{"formula": "hexagonal YCuSi", "sg": "P6_3/mmc", "xc": "r2SCAN, from the Fermi surface", "average unscreened plasma frequency [eV]": 2.85}
{"formula": "monoclinic Rb3CrN3", "sg": "C2/m", "case": "temperature: 300", "xc": "Boltzmann equation in PET-OMat, on a structure that the potential relaxed and DFT didn't", "off-diagonal share of the lattice thermal conductivity at 300 K in an MLIP-based BTE calculation [%]": 21, "four-phonon scattering fraction for heat-carrying phonons at 300 K (BTE, MLIP) [%]": 15, "phonon mean free path at 50% cumulative lattice thermal conductivity at 300 K (BTE, machine-learning potential) [nm]": 5.9}
{"formula": "orthorhombic Li2CdSiO4", "sg": "Pmn2_1", "xc": "DFT (r2SCAN)", "remark": "without LO-TO splitting", "highest optical phonon frequency at Γ [cm-1]": 932}
{"formula": "orthorhombic Na2TiO3", "sg": "Imm2", "xc": "hybrid DFT (HSE06)", "ε_inf": 3.14, "lowest optical phonon frequency at Γ [cm-1]": 184, "highest zone-centre vibrational frequency including the LO shift [cm-1]": 917}
{"formula": "BiI2Br", "sg": "Immm", "xc": "r2SCAN+rVV10", "cell volume per atom [Å3/atom]": 40.0}
{"formula": "RuCuBe2", "sg": "P4/mmm", "xc": "DFT (r2SCAN)", "minimum plasma frequency over all directions [eV]": 4.84, "highest Drude plasma frequency along any direction [eV]": 6.35, "Fermi velocity (RMS average) [10⁵ m/s]": 6.79, "ρ × λ [10⁻¹⁶ Ω m²]": 9.8, "ρλ figure of merit along the optimum axis [10⁻¹⁶ Ω m²]": 8.3, "resistivity–mean free path product along the least favorable axis [10⁻¹⁶ Ω m²]": 14.9}
{"formula": "trigonal TiTa2S6", "sg": "P-31m", "xc": "r2SCAN+rVV10", "E_f [eV/atom]": -1.31}
{"formula": "orthorhombic Ba2CuIrN2", "sg": "Pmmm", "xc": "DFT (r2SCAN)", "E_f [eV/atom]": -0.53}
{"formula": "orthorhombic Rb3PdAuO4", "sg": "Cmcm", "xc": "DFT (r2SCAN)", "cell volume per atom [Å3/atom]": 19.8}
{"formula": "hexagonal Cs3PtAu2", "sg": "P6_3/mmc", "case": "wavelength: 1064, thickness: 10", "xc": "PBEsol, from the optical spectrum", "Drude plasma frequency [eV]": 3.28}
{"formula": "tetragonal Na5CuO2Te", "sg": "P4/mmm", "xc": "DFT (r2SCAN)", "ε_inf": 3.60, "wavenumber of the softest optical phonon [cm-1]": 96, "highest zone-centre vibrational frequency including the LO shift [cm-1]": 701, "Na vibrational wavenumber (in phase with its own images) [cm-1]": 181}
{"formula": "tetragonal SrRhGe3", "sg": "I4mm", "xc": "DFT (r2SCAN)", "width of the hyperbolic energy window [eV]": 0.00, "chroma C*": 13, "L*": 75, "colour coordinate a*": 12, "CIELAB b*": 4, "minimum plasma energy over polarizations [eV]": 4.00}
{"formula": "orthorhombic BaRhH2", "sg": "Cmcm", "xc": "r2SCAN+rVV10", "E_f [eV/atom]": -0.50}
{"formula": "LuSeCl", "sg": "Pmmn", "xc": "r2SCAN+rVV10", "cell volume per atom [Å3/atom]": 27.0}
{"formula": "rhombohedral NaNi2S3", "sg": "R-3m", "xc": "r2SCAN, of the electrons alone, at long wavelengths", "optical birefringence": 1.535}
{"formula": "rhombohedral SrBeSiO4", "sg": "R3", "xc": "DFT (r2SCAN)", "magnetic moment [μB/atom]": 0.00}
{"formula": "orthorhombic K2NiAs2", "sg": "Cmcm", "xc": "r2SCAN+rVV10", "cell volume per atom [Å3/atom]": 25.7, "lab value": "volume 26.32 Å³/atom (diffraction)"}
{"formula": "tetragonal Li5Al3Si2P2", "sg": "I-4m2", "xc": "a calculation of effective masses (r2SCAN on HSE06's structure, without spin-orbit coupling)", "direction-averaged hole mass [m_0]": 0.41, "m*_DOS,e [m_0]": 0.36, "smallest principal value of the conduction-band effective mass tensor [m_0]": 0.24, "electron effective mass in the heaviest direction [m_0]": 0.69, "CB to CB+1 separation ΔE at the CBM k-point [eV]": 0.08, "DOS effective mass md* for holes [m_0]": 1.24}
{"formula": "LaPd3S4", "sg": "Pm-3n", "xc": "DFT (r2SCAN)", "E_f [eV/atom]": -1.12}
{"formula": "post-perovskite CaIrO3", "xc": "DFT (r2SCAN)", "remark": "the magnetic order is undecided", "largest atomic magnetic moment [μB]": 0.41, "magnetization [T]": 0.00, "unsigned degree of spin polarisation at EF [%]": 0.0, "FM stabilisation energy against the most favourable competing order [meV per magnetic atom]": -2.3, "lab value": "saturation moment per atom 0.008 μB (polycrystal, 5 K, SQUID magnetometry)"}
{"formula": "cubic Na3AgIn2", "sg": "Fd-3m", "xc": "DFT (r2SCAN)", "shear elastic modulus [GPa]": 13, "E-modulus [GPa]": 32}
{"formula": "breithauptite (NiSb)", "xc": "DFT (r2SCAN)", "E_f [eV/atom]": -0.26, "lab value": "formation enthalpy -66.2 kJ/mol, or -0.343 eV/atom (γ)"}
{"formula": "rhombohedral Cs3Au3As2", "sg": "R-3m", "xc": "r2SCAN+rVV10 with independent particles and r2SCAN+rVV10's gap, where absorption reaches 1 per μm", "remark": "by direct transitions alone, 0.14 eV above the indirect gap", "E(α = 1 μm⁻¹) [eV]": 1.69}
{"formula": "hexagonal SrGaSi", "sg": "P-6m2", "xc": "r2SCAN+rVV10", "E_f [eV/atom]": -0.57}
{"formula": "rhombohedral KLi3(NO3)4", "sg": "R32", "xc": "DFT (r2SCAN)", "cell volume per atom [Å3/atom]": 11.1}
{"formula": "tetragonal CsInTe2", "sg": "I4/mcm", "case": "gap: HSE06, wavelength: 589, thickness: 500", "xc": "an independent-particle absorption spectrum (r2SCAN+rVV10, shifted to HSE06's gap)", "remark": "on HSE06's gap", "α at λ = 589 nm [per μm]": 0.00, "photovoltaic efficiency limit for an absorber thickness of 500 nm [%]": 5.8, "n(589 nm)": 2.76, "Δn(589 nm)": 0.302}
{"formula": "Sc2BeC2", "sg": "I4/mmm", "xc": "r2SCAN+rVV10", "magnetic moment [μB/atom]": 0.00}
{"formula": "tetragonal TlCuHgI4", "sg": "I-4", "xc": "hybrid DFT (HSE06)", "magnetic moment [μB/atom]": 0.00}
{"formula": "monoclinic HAsO2", "sg": "P2_1", "xc": "the Bethe-Salpeter equation (on r2SCAN's bands)", "S1 exciton binding energy (BSE) [eV]": 1.145, "energy separation from S1 to the first bright excitonic state [meV]": 0.000, "offset above S1 of the lowest singlet exciton that is not optically dark [meV]": 0.000, "total oscillator strength per unit volume of the lowest-energy bright exciton [per nm³]": 3.19, "lowest bright exciton oscillator strength for optimally polarised light [per nm³]": 9.6, "ΔEST [meV]": 822.7}
{"formula": "La2O2S", "sg": "Amm2", "xc": "r2SCAN with independent particles and G0W0's gap, at long wavelengths", "IPA birefringence Δn(0) in the static limit": 0.063, "n(0) (IPA)": 2.07, "lab value": "La2O2S (P-3m1): refractive index 2.21"}
{"formula": "monoclinic In6Te2Se7", "sg": "Cm", "xc": "r2SCAN+rVV10", "calculated energy gap [eV]": 1.28}
{"formula": "K3RhAs", "sg": "P4/nmm", "xc": "DFT (r2SCAN)", "flat-surface solar absorptance [%]": 46, "localized surface plasmon resonance quality factor −ε1/ε2 at 633 nm": 0.11, "reflectivity R(λ = 633 nm) [%]": 31, "luminous transmittance in daylight (10 nm film) [%]": 70, "reflectance difference between polarizations at 633 nm [points]": 28, "mean interband contribution to Im ε between 800 and 2500 nm": 8.5}